Calculated properties

HSE run on GeO8Si3 (C2) finished: calculated minimum direct energy gap = 6.551 eV
PBE+D3 run on AlGaIn2O6 (Cm), +2.25% uniaxial deformation along [010], cell otherwise fixed finished: calculated minimum direct energy gap = 2.074 eV
LDA run on Mg3O4Zn (Pm-3m), 20 GPa finished: static dielectric constant ε0 = 9.4
HSE06@PBE run on Tl3AsSe3 (R3m), -1% biaxial strain in the (10-10) plane finished: calculated band-gap energy = 1.39 eV; vs experimental value: unstrained Tl3AsSe3 (R3m): band gap 1.3 eV
SevenNet-l3i5 (machine-learned potential) run on La2YAl3O9 (P-3m1) finished: modulus of rigidity (Hill average) = 96.91 GPa, Young's modulus (Voigt–Reuss–Hill average) = 249.9 GPa, C11 = 368.2 GPa, C12 = 122.4 GPa, C13 = 103.8 GPa, C33 = 382.9 GPa
GGA-PBEsol run on AsGa3P2 (Cm) finished: formation enthalpy = -0.36 eV per atom
LDA run on F2HfI2 (Cmmm) finished: electron effective mass m* = 1.11 m0
LDA run on SSn, two-dimensional crystal finished: ionization potential (IP) = 4.80 eV
PBE+D3 run on GeMgN4Sn2 (C2), strained +3% in shear between [001] and [010] finished: calculated band-gap energy = 0.84 eV
r²SCAN run on Co2Mn3NiSi6 (Cmmm), in the Mn3Co2NiGe6 lattice finished: net spin moment = 0.48 Bohr magnetons per atom
GGA-PBE run on GeHfO4 (P-4m2), 4 GPa finished: V/N = 10.6 Å³ per atom; vs experimental value: GeHfO4 (I41/a) at ambient pressure: volume 10.34 Å³/atom (diffraction)
GGA-PBE run on Mo5Ti (P4/mmm) finished: V/N = 15.8 Å³ per atom
PET-OMat-S (machine-learned potential) run on CTaZr2 (P63/mmc) finished: V/N = 17.2 Å³ per atom
PET-MAD-S 1.6 (machine-learned potential) run on AlAsInP (P3m1), in the InGaPAs lattice finished: lowest zone-center optical phonon frequency (negative if imaginary) = 64.70 cm-1
GGA-PBE run on Pd2Ni5 (Immm) finished: net spin moment = 0.59 Bohr magnetons per atom
PET-MAD-S 1.6 (machine-learned potential) run on Al2As2GaP (P3m1), (0001) biaxial strain, ε = -1.2% finished: strain energy = 3.347 meV/atom, average in-plane stress (σxx + σyy)/2 (tensile > 0) = -2.048 GPa